{"compound": "Ir7Fe", "space_group": "P4/mmm, no. 123", "method": "DFT (r2SCAN)", "atomic volume [Å³/atom]": 14.0}
{"compound": "CuLaS2", "space_group": "P21/c, no. 14", "method": "DFT (r2SCAN)", "atomic volume [Å³/atom]": 20.7, "experiment": "volume 20.70 Å³/atom (diffraction)"}
{"compound": "thulium stannate", "space_group": "Fd-3m, no. 227", "method": "DFT (r2SCAN)", "atomic volume [Å³/atom]": 12.4}
{"compound": "Rb2CuTaTe4", "space_group": "Fddd", "method": "r2SCAN+rVV10", "atomic volume [Å³/atom]": 36.1}
{"compound": "Cd8Sn4Ge4SbP15", "space_group": "P1", "method": "r2SCANh", "atomic volume [Å³/atom]": 24.3}
{"compound": "Ir7Cr3", "space_group": "C2/m, no. 12", "method": "DFT (r2SCAN)", "atomic volume [Å³/atom]": 13.8}
{"compound": "Zn16Si16As16P15N", "space_group": "C2, no. 5", "method": "r2SCANh", "atomic volume [Å³/atom]": 19.7}
{"compound": "CoNiSi4", "space_group": "Fd-3m", "method": "DFT (r2SCAN)", "atomic volume [Å³/atom]": 12.6}
{"compound": "In3Te4", "space_group": "R-3m, no. 166", "method": "r2SCAN+rVV10", "atomic volume [Å³/atom]": 35.4}
{"compound": "AlAuS2", "space_group": "P63/mmc, no. 194", "method": "r2SCAN+rVV10", "atomic volume [Å³/atom]": 19.1}
{"compound": "YSbSe3", "space_group": "P21/m, no. 11", "method": "HSE06+D3", "atomic volume [Å³/atom]": 26.7}
{"compound": "SnHf3O8", "space_group": "P2, no. 3", "method": "DFT (r2SCAN)", "atomic volume [Å³/atom]": 12.2}
{"compound": "Pd2Mg10La", "space_group": "Fmmm, no. 69", "method": "DFT (r2SCAN)", "atomic volume [Å³/atom]": 21.9}
{"compound": "Lu2AsTe", "space_group": "R-3m, no. 166", "method": "r2SCAN+rVV10", "atomic volume [Å³/atom]": 24.7}
{"compound": "Mg8Al15OsO32", "space_group": "R-3m", "method": "DFT (r2SCAN)", "atomic volume [Å³/atom]": 9.6}
{"compound": "Cd3Mg12BaTe16", "space_group": "I-43m, no. 217", "method": "HSEsol", "atomic volume [Å³/atom]": 34.4}
{"compound": "Ag2CdSnTe4", "space_group": "I-42m", "method": "r2SCAN+rVV10", "atomic volume [Å³/atom]": 33.4}
{"compound": "MnPt6Sb", "space_group": "Fm-3m", "method": "DFT (r2SCAN)", "atomic volume [Å³/atom]": 15.8}
{"compound": "Ni7B3", "space_group": "P63mc, no. 186", "method": "r2SCAN+rVV10", "atomic volume [Å³/atom]": 8.9}
{"compound": "GaNi3Pr2", "space_group": "R-3m, no. 166", "method": "DFT (PBEsol)", "atomic volume [Å³/atom]": 16.9}
{"compound": "AgSbSe3", "space_group": "C2/m, no. 12", "method": "r2SCAN+rVV10", "atomic volume [Å³/atom]": 26.7}
{"compound": "Ca2Sr2NF5", "space_group": "Immm, no. 71", "method": "hybrid DFT (HSE06)", "atomic volume [Å³/atom]": 16.6}
{"compound": "Zr6ON5", "space_group": "Cmc21, no. 36", "method": "DFT (r2SCAN)", "atomic volume [Å³/atom]": 12.1}
{"compound": "Nd6RhTe5", "space_group": "C2/m", "method": "DFT (r2SCAN)", "atomic volume [Å³/atom]": 31.8}